First-principles data

Within DFT-HSE06, YHOS(010) (No. 11) (9.7 Å film) is found to have a γ_surf of 0.73 J/m^2. Within DFT-HSE06, neutral V_Mg (next to 6 Mg and 8 Rh) in Mg2Rh3Si (No. 65) (36-atom cell, from the pure elements) (remark: doubtful: it includes the strain energy of another functional's geometry) is found to have a ΔEf of 3.64 eV. Zr_Ti in AgMnTiS4 (No. 74) (1 in 4) was studied in DFT-r2SCAN (remark: doubtful: it includes the strain energy of another functional's geometry), where its energy of substitution equals -0.78 eV. Within DFT-PBEsol, W_Sc in ScHfSb (No. 129) (1 in 8) is found to have an energy of substitution of 3.23 eV. Within HLE17, Sr2TcO4(001) (No. 139) (6.4 Å film) is found to have a calculated electronic band gap of 0.00 eV. Within DFT-r2SCAN, neutral Al_In in LaInAl (No. 187) (36-atom cell) is found to have a N(E) within ~0.4 eV of EF of 0.493 states/eV per atom. Within HSE06+D3, a sheet of WMoS2Se2 (No. 10) (2 layers) is found to have an ionisation energy of 5.14 eV. Ge substituting for As in NiAs-type AlAs (P63/mmc) (1 in 36) was studied in PET-OMat-S (machine-learned potential), where its energy of substitution equals 0.92 eV. Within HSE12s, MgTiAu4(110) (No. 123) (4.8 Å film) is found to have a calculated electronic band gap of 0.00 eV. Within DFT-r2SCAN, Sc2BiS(11-20) (No. 166) (5.7 Å film) is found to have a γ_surf of 0.91 J/m^2. The (001) surface of Pt2Cu (I4/mmm) (5.6 Å film) was studied in LDA+SOC, where its calculated electronic band gap equals 0.00 eV. Co substituting for Cu in Cu2ZnSnS4 (I-42m) (1 in 8) was studied in DFT (LDA) (remark: doubtful: the moment doesn't fit the electron count, so bands are partly filled on this k-mesh), where its net spin magnetization integrated over the cell equals 2.134 Bohr magnetons and its max. atomic spin moment ms equals 1.860 Bohr magnetons. SmRh2Si2 (No. 69) was studied in DFT-PBEsol, where its a-axis length equals 5.721 Å, its lattice parameter b equals 5.722 Å, its c-axis length equals 10.11 Å, its mass density equals 8.279 g/cm³, its mean nearest-neighbour distance equals 2.531 Å and its average distance from Sm to its 16 nearest neighbors equals 3.183 Å. Within TASK, Ba3ScTi2O9 (No. 164) (remark: doubtful) is found to have a spin polarization near the Fermi level of -50.22 %. A (110) film of CaLaCuGa (about 10 Å thick, with Mg for the outermost Ca) was studied in DFT-r2SCAN, where its workfunction equals 3.29 eV. Within PET-OMAD-S (machine-learned potential), ZrAgAl(100) (No. 107) (10.6 Å film) is found to have a γ_surf of 1.81 J/m^2. rhombohedral CrCl3 (R-3) was studied in rev-vdW-DF2, where its calculated electronic band gap equals 1.60 eV. Measurements on it find an optical gap of 1.76 eV (single crystal, low-temperature absorbance). Within DFT-PBEsol, the (110) surface of Cs2InCrI6 (Fm-3m) (12.5 Å film) (remark: not the ground state) is found to have an ionisation energy of 5.33 eV. TiTa(100) (No. 129) (4.9 Å film) was studied in DFT-r2SCAN, where its mean nearest-neighbour distance equals 2.740 Å, its z_max − z_min of the slab's atomic positions equals 3.080 Å and its minimum interatomic distance equals 2.733 Å. ScOI (No. 12) was studied in HSE06+D3, where its a-axis length equals 19.71 Å, its lattice parameter b equals 3.853 Å, its c-axis length equals 7.195 Å, its mass density equals 4.575 g/cm³, its mean nearest-neighbour distance equals 2.405 Å and its interaxial angle β in the conventional cell equals 93.44 °. Experimentally, it has a = 19.333, b = 3.861, c = 7.224 Å (on the paper's own axes). Within HISS+SOC, a (001) film of TiPt4 (about 14 Å thick (on the ordered crystal's own axes), with Au for the outermost Pt) is found to have a calculated electronic band gap of 0.00 eV. Within r2SCAN+rVV10, a sheet of Sn2S3Se (No. 2) (1 layer) is found to have an electron affinity χ of 5.20 eV. Within HISS, neutral H_i in Hf2NbAl (No. 63) (32-atom cell) is found to have a N(E) within ~0.4 eV of EF of 0.637 states/eV per atom. Within DFT-PBEsol, BaTa2O6(10-11) (No. 162) (10.7 Å film) is found to have a γ_surf of 0.67 J/m^2.